Computed values

When TaPt2 (Cmcm) is measured, the volume is 15.90 Å³/atom (diffraction).
Task: estimate the WC result for TaPt2 (space group Immm).
Answer: mean atomic volume 15.6 A^3/atom

Task: estimate the r2SCAN result for CaCu2Sn2 (space group C2/m) ([001] axis strained uniaxially by -1.5%).
Answer: mean atomic volume 21.0 A^3/atom

In experiments on PbF2 (Pnma), the volume is 16.01 Å³/atom (diffraction).
Task: estimate the LDA result for α-PbF2 (space group Pnma).
Answer: mean atomic volume 14.8 A^3/atom

Task: estimate the PBEsol result for Mo4SiCN2 (space group Pmm2).
Answer: mean atomic volume 11.2 A^3/atom

Task: estimate the r2SCAN+D3(BJ) result for ordered ZrSSe0.5Te0.5 (space group P3m1).
Answer: mean atomic volume 25.3 A^3/atom

Q: What does PET-OMAD-S+D3(BJ) (machine-learned potential) give for Ag2SiS3 (space group Cc)?
A: The mean atomic volume is 19.7 A^3/atom.

Task: estimate the vdW-DF-cx result for ScZr3 (space group P4/mmm).
Answer: mean atomic volume 22.6 A^3/atom

Task: estimate the MS1 result for ordered Cd0.25Zn0.75S (space group Amm2).
Answer: mean atomic volume 21.3 A^3/atom

Task: estimate the optPBE-vdW result for In4PAsSb2 (space group Pmm2) (+1% biaxial strain in the (001) plane).
Answer: mean atomic volume 32.8 A^3/atom

Q: What does HSE06 give for Sr4Te3 (space group R-3m) ([11-20] axis strained uniaxially by -2%)?
A: The mean atomic volume is 40.8 A^3/atom.

Task: estimate the PET-OMat-S (machine-learned potential) result for δ-Ni2Al3.
Answer: mean atomic volume 13.8 A^3/atom

Task: estimate the optB88-vdW result for ordered SrGa0.5Al0.5 (space group R3m).
Answer: mean atomic volume 35.2 A^3/atom

Q: What does HSE06 give for Ge7S2Se2Te3 (space group C2/m)?
A: The mean atomic volume is 23.7 A^3/atom.

Task: estimate the r2SCAN result for ordered Mg0.5Zn0.5S (space group I-42d).
Answer: mean atomic volume 21.1 A^3/atom

Experiment gives FeP4 (C2221) a volume of 14.13 Å³/atom (diffraction).
Q: What does r2SCAN give for high-pressure orthorhombic iron tetraphosphide?
A: The mean atomic volume is 14.1 A^3/atom.

Task: estimate the PET-MAD-S 1.6 (machine-learned potential) result for BaSrNCl (space group R3m).
Answer: mean atomic volume 25.5 A^3/atom

Task: estimate the r2SCAN result for Mg2ZnSSe2 (space group Cmc21).
Answer: mean atomic volume 23.9 A^3/atom

Q: What does r2SCAN+SOC give for Mg2Pd3Sb (space group P-3m1) (under biaxial strain of -1.2% in the (0001) plane)?
A: The mean atomic volume is 16.3 A^3/atom.

Q: What does MACE-MPA-0 (machine-learned potential) give for ordered Ba0.75Sr0.25PtNi (space group Pmm2)?
A: The mean atomic volume is 20.1 A^3/atom.

Task: estimate the PBEsol result for Ta2NbOs3Rh6 (space group C2/m).
Answer: mean atomic volume 14.4 A^3/atom

Task: estimate the HSE06 result for Y2ScNiCu2Al3 (space group Amm2).
Answer: mean atomic volume 18.2 A^3/atom

In the lab, Si (Fd-3m) at ambient pressure shows a volume of 20.02 Å³/atom (diffraction).
Q: What does PBEsol give for silicon (space group C2/m) (at 2 GPa)?
A: The mean atomic volume is 20.4 A^3/atom.

Q: What does PBEsol give for calcium peroxide (space group C2/c) ([010] axis strained uniaxially by +1%)?
A: The mean atomic volume is 12.2 A^3/atom.

Task: estimate the rigid-ion Morse (force field) result for SrTiSi2O7 (space group Cmcm).
Answer: mean atomic volume 12.3 A^3/atom

Q: What does MACE-MPA-0 (machine-learned potential) give for IrNi (space group R-3m)?
A: The mean atomic volume is 12.9 A^3/atom.

Q: What does LDA give for In2Ga2PSb3 (space group Cm)?
A: The mean atomic volume is 28.4 A^3/atom.

Q: What does PBEsol give for In2AlGa3N6 (space group P1)?
A: The mean atomic volume is 12.4 A^3/atom.

Q: What does PET-OMat-S (machine-learned potential) give for VGeO4 (space group I-4) (-2% uniaxial strain along [001])?
A: The mean atomic volume is 19.1 A^3/atom.

As measured, unstrained Ba2LaNbO6 (C2/m) has a volume of 15.61 Å³/atom (300 K, diffraction).
Q: What does PET-MAD-S 1.6+D3(BJ) (machine-learned potential) give for Ba2LaNbO6 (space group C2/m) ([010] axis strained uniaxially by +1%)?
A: The mean atomic volume is 16.1 A^3/atom.

Task: estimate the r2SCAN result for La2Ir2Ag (space group Immm).
Answer: mean atomic volume 22.8 A^3/atom

Q: What does SOGGA give for Sr2LaFe3O9 (space group P-3m1)?
A: The mean atomic volume is 10.9 A^3/atom.

Q: What does r2SCAN give for TiTa2Si6 (space group C222)?
A: The mean atomic volume is 14.3 A^3/atom.